Computed values

We ran DFT (LDA) on Cs2TlInF6 (Fm-3m) and found that its density ρ is 5.953 g cm⁻³, its ⟨d_NN⟩ is 2.346 angstrom, its length of lattice vector a is 9.205 angstrom, its average distance from Tl to its 6 nearest neighbors is 2.547 angstrom and its average distance from In to its 6 nearest neighbors is 2.056 angstrom. When an isolated sheet of Hf1 S5 Se1 Sn2 (Cm) (1L) is calculated with r2SCAN+D3(BJ) (remark: doubtful), the valence band maximum below the vacuum level is 6.64 eV. We ran DFT (PBEsol) on the (010) surface of TiIrO4 (P21/c) (9.7 Å film) and found that its ⟨d_NN⟩ is 1.899 angstrom, its distance between the top and bottom atomic planes of the slab is 9.002 angstrom and its minimum distance between any two atoms is 1.816 angstrom. When Pd1 Pt1 Si2 (Pmc21) is calculated with PET-OMat-S (machine-learned potential), the V/N is 15.2 Å^3/atom. When BaCaSn2O6 (I-42m) is calculated with DFT (PBEsol) (remark: doubtful), the V/N is 13.3 Å^3/atom. When the (11-20) Ag1 Al2 Ni1 surface (R-3m) (t_film = 5.6 Å) is calculated with r2SCAN+rVV10, the DOS near E_F (about ±0.2 eV) is 0.528 states/eV per atom. We ran DFT (PBE) on the (110) Cu1 Ge1 Li2 surface (F-43m) (t_film = 6.4 Å) and found that its ⟨d_NN⟩ is 2.480 angstrom, its distance between the top and bottom atomic planes of the slab is 5.009 angstrom and its minimum distance between any two atoms is 2.403 angstrom. We ran DFT (PBEsol) on the (110) sphalerite ZnSe surface (t_film = 17.9 Å) and found that its calculated band gap E_g is 1.57 eV. When bulk ZnSe (zincblende, F-43m) is measured, the band gap is 2.67 eV. When the (11-20) surface of Al3AsSb2 (P3m1) (6.4 Å film) is calculated with DFT (PBE), the electron affinity χ is 4.82 eV. We ran DFT (PBE) on Al1 Co1 Ni1 Ti1 (P4mm) (remark: without LO-TO splitting) and found that its highest-frequency Γ mode without LO–TO splitting is 368 cm^-1. When the (001) Ge1 Si1 Ti1 surface (P2/c) (t_film = 9.0 Å) is calculated with SevenNet-0 (machine-learned potential), the E_surf is 0.94 J/m2. When a neutral missing phosphorus atom (site 5 of 7) in Al6 In1 P7 (Cm) (42-atom supercell, elemental reference states) is calculated with MACE-MPA-0 (machine-learned potential), the E_form is 3.60 eV. When a (110) film of BaTe (about 10 Å thick, with Pb for the outermost Ba) is calculated with PBE0@PBE, the electron affinity χ is 4.06 eV. When the (010) Cd3 Mg1 O4 surface (Cm) (t_film = 5.3 Å) is calculated with DFT (LDA), the electron affinity χ is 4.95 eV. When the (100) O4 Ti1 V1 surface (P-421m) (t_film = 4.6 Å) is calculated with SevenNet-0 (machine-learned potential), the E_surf is 0.55 J/m2. We ran DFT (r2SCAN) on a sheet of HfTe2 (P-3m1) (4 layers) and found that its work function is 4.83 eV. When the (11-20) Al2 Ga1 P3 surface (P3m1) (t_film = 5.8 Å) is calculated with DFT (PBE), the valence band maximum below the vacuum level is 5.59 eV. We ran GFN1-xTB (tight binding) on diamond cubic Si and found that its V/N is 22.0 Å^3/atom. When Si (Fd-3m) is measured, the volume is 20.02 Å³/atom (298 K, diffraction). When a sheet of tetragonal FeTe (P4/nmm) (1 layer) is calculated with rev-vdW-DF2, the E_f is 0.05 eV per atom. When Co1 Si1 V1 (F-43m) is calculated with DFT (PBE), the length of lattice vector a is 5.417 angstrom, the density ρ is 5.765 g cm⁻³, the ⟨d_NN⟩ is 2.346 angstrom and the average distance from V to its 4 nearest neighbors is 2.346 angstrom. We ran rev-vdW-DF2 on an isolated sheet of Hf1 O3 Sn1 (R-3) (1L) and found that its energy of cleavage is 0.19 J/m2. When a neutral interstitial carbon atom in B6 Y1 (Pm-3m) (supercell size: 28 atoms) is calculated with LAK, the DOS near E_F (about ±0.4 eV) is 0.093 states/eV per atom. We ran DFT (PBEsol) on the (100) Hf1 N1 Zr1 surface (Cmmm) (t_film = 11.2 Å) and found that its E_surf is 2.34 J/m2. We ran DFT (r2SCAN) on TiNbC (P3m1) and found that its E_f is -0.67 eV per atom.